Calculated properties

AlB3N2As2 (space group Pmm2) was studied in rVV10, where its enthalpy of formation equals -0.03 eV atom⁻¹.
TiWAs2 (space group Imm2) ((010)-plane biaxial strain: +1%) was studied in optB88-vdW, where its mean atomic volume equals 17.1 Å^3/atom.
Hf2NO (space group R-3m) was studied in r²SCAN, where its electronic density of states near the Fermi level (within about 0.2 eV) equals 0.367 states/eV per atom and its mean Fermi speed equals 7.439 10⁵ m/s.
Within PBEsol+U, CuAlAsCl (space group R3m) ((0001)-plane biaxial strain: -1.2%) is found to have a hole effective mass (harmonic mean over directions) of 0.296 m_e, a strain-induced change in total energy of 2.482 meV/atom and an average in-plane stress (tensile positive) of -1.502 GPa.
Zr4Hf3N7 (space group C2/m) was studied in vdW-DF, where its electronic density of states near the Fermi level (within about 0.4 eV) equals 0.296 states/eV per atom.
Within GFN1-xTB (tight binding), Mo3ReS8 (space group Pmm2) ((010)-plane biaxial strain: -2%) (remark: doubtful: it relaxed to a cell whose proportions differ from the given one's by over 8%) is found to have an electronic density of states near the Fermi level (within about 0.4 eV) of 0.257 states/eV per atom, a strain-induced change in total energy of 8.235 meV/atom and an average in-plane stress (tensile positive) of -3.765 GPa.
Within GGA-PBE, BiFe2AlO6 (space group R3) (-3% biaxial strain in the (0001) plane) is found to have a net spin moment of 0.00 μB/atom.
In experiments on Sb (R-3m), the volume is 29.99 Å³/atom (78 K, diffraction). bcc Sb was studied in GGA-PBEsol, where its mean atomic volume equals 25.9 Å^3/atom.
Within PBE+D3(BJ), Al2PAs (space group Cm) is found to have a computed smallest valence-to-conduction band gap at the same k-point of 1.746 eV.
Within r²SCAN, LuCo3B2 (space group P6/mmm) (with the lattice vectors of LuOs3B2) is found to have a net spin moment of 0.46 μB/atom.
Within GGA-PBEsol, Y4PS3 (space group Pm-3m) is found to have an electronic density of states near the Fermi level (within about 0.2 eV) of 0.350 states/eV per atom, a G_VRH of 60.31 GPa, a Hill-averaged Young's modulus of 151.4 GPa, a C11 of 255.6 GPa, a C12 of 26.74 GPa and a C44 of 38.12 GPa.
Within GGA-PBE, MgLaYO4 (space group I4mm) (remark: doubtful) is found to have a hole effective mass (harmonic mean over directions) of 1.589 m_e.